DFT results

ZrPtGe2 in P4/nmm by SCAN+rVV10 => density of states within about 0.2 eV of the Fermi level 0.423 states/eV per atom
Ni3AgSn2Sb in Cm, (100)-plane biaxial strain: +3%, cell clamped out of plane by r2SCAN+rVV10 => density of states within about 0.2 eV of the Fermi level 0.439 states/eV per atom, energy relative to the unstrained cell 23.18 meV/atom, mean in-plane stress, positive in tension 6.686 GPa
Pb2Pt2SSe3 in P4mm by optB88-vdW => density of states within about 0.2 eV of the Fermi level 0.431 states/eV per atom
BaNiPb3 in I4mm, using the BaPdPb3 cell parameters by LDA => density of states within about 0.2 eV of the Fermi level 0.381 states/eV per atom
Sc4AuNi2Zn in R-3m by r2SCAN+rVV10 => density of states within about 0.2 eV of the Fermi level 0.702 states/eV per atom
PdNiGe2 in P2_1/m, at 12 GPa by BEEF-vdW => density of states within about 0.2 eV of the Fermi level 0.321 states/eV per atom
LaZrAgN in Cmcm, +2% biaxial strain parallel to (100) by PBEsol => density of states within about 0.2 eV of the Fermi level 0.637 states/eV per atom, energy relative to the unstrained cell 9.167 meV/atom, mean in-plane stress, positive in tension 3.938 GPa
TiNbN2 in P4/mmm by HSE06 => density of states within about 0.2 eV of the Fermi level 0.322 states/eV per atom, mean Fermi velocity 11.11 10⁵ m/s
epsilon-Ag3Sn in Pmmn, +2% biaxial strain in the (100) plane, other dimensions held by r2SCAN => density of states within about 0.2 eV of the Fermi level 0.285 states/eV per atom, energy relative to the unstrained cell 8.520 meV/atom, mean in-plane stress, positive in tension 3.342 GPa
ZnNi3 in I4/mmm by PBEsol+SOC => density of states within about 0.2 eV of the Fermi level 1.219 states/eV per atom, largest spin moment on one atom 0.394 μB, largest orbital moment on one atom, in size 0.055 μB
Hg2Sn2STe3 in Pmmm by GAM => density of states within about 0.2 eV of the Fermi level 0.446 states/eV per atom
MgSn4N5 in Immm by MS-PBEl => density of states within about 0.2 eV of the Fermi level 0.160 states/eV per atom
RhAu8 in I4/mmm, +3% [001] uniaxial strain by LDA => density of states within about 0.2 eV of the Fermi level 0.476 states/eV per atom
1T-nickel ditelluride in P-3m1 by HSE06 => density of states within about 0.2 eV of the Fermi level 0.440 states/eV per atom, mean Fermi velocity 6.039 10⁵ m/s
FePt2Ni in P4/mmm, +0.75% biaxial strain parallel to (001) by WC => density of states within about 0.2 eV of the Fermi level 0.839 states/eV per atom, mean Fermi velocity 3.325 10⁵ m/s, spin polarisation near the Fermi level -57.22 %, largest spin moment on one atom 3.226 μB
Ta3Pd2 in I4/mmm, +3% biaxial strain parallel to (100) by WC => density of states within about 0.2 eV of the Fermi level 0.720 states/eV per atom
α-chromium metal, -1% biaxial strain parallel to (001) by vdW-DF => density of states within about 0.2 eV of the Fermi level 0.687 states/eV per atom, mean Fermi velocity 5.500 10⁵ m/s
Pd3TeSSe4 in P3m1 by r2SCAN+rVV10 => density of states within about 0.2 eV of the Fermi level 0.415 states/eV per atom
SrAuBi in P4/nmm by r2SCAN => density of states within about 0.2 eV of the Fermi level 0.198 states/eV per atom, energy relative to the P-6m2 structure 83.39 meV/atom
TiTaFePt in F-43m by r2SCAN+rVV10 => density of states within about 0.2 eV of the Fermi level 1.055 states/eV per atom, mean Fermi velocity 2.913 10⁵ m/s, spin polarisation near the Fermi level -5.41 %, largest spin moment on one atom 2.182 μB
L10 CoPt in P4/mmm, -2.25% biaxial strain parallel to (001) by LDA => density of states within about 0.2 eV of the Fermi level 1.119 states/eV per atom, mean Fermi velocity 3.986 10⁵ m/s, spin polarisation near the Fermi level -42.01 %, largest spin moment on one atom 1.652 μB, mean in-plane stress, positive in tension -11.83 GPa; vs measured: CoPt (P4/mmm): ordered moment 1.7 μB (for Co, on a powder)
Ba4Pd2Au in R-3m, using the Ca4Pd2Au cell parameters by r2SCAN => density of states within about 0.2 eV of the Fermi level 0.332 states/eV per atom
Rh8Co in I4/mmm by r2SCAN (remark: doubtful: the run may have ended in a false, metastable or unconverged electronic or spin state) => density of states within about 0.2 eV of the Fermi level 1.331 states/eV per atom
Nb4GaC2 in R-3m, +1% [11-20] uniaxial strain by r2SCAN => density of states within about 0.2 eV of the Fermi level 0.401 states/eV per atom, energy relative to the unstrained cell 1.201 meV/atom, uniaxial stress, positive in tension 2.709 GPa